DFT results

r2SCAN+rVV10 predicts that wurtzite AlSb [P63mc] (remark: without LO-TO splitting) has an ω_max(Γ) of 328 cm-1. As measured, AlSb (F-43m) has a highest zone-centre phonon of 319 cm⁻¹ (infrared reststrahlen reflectivity).

DFT-r2SCAN predicts that GaNb4C3 [P63/mmc] has a vibrational contribution to the free energy at 50 K of 64 meV atom⁻¹, a vibrational contribution to the free energy at 100 K of 63 meV atom⁻¹, a vibrational contribution to the free energy at 200 K of 53 meV atom⁻¹, a vibrational contribution to the free energy at 298 K of 36 meV atom⁻¹, a vibrational contribution to the free energy at 600 K of -53 meV atom⁻¹ and a vibrational contribution to the free energy at 1000 K of -227 meV atom⁻¹.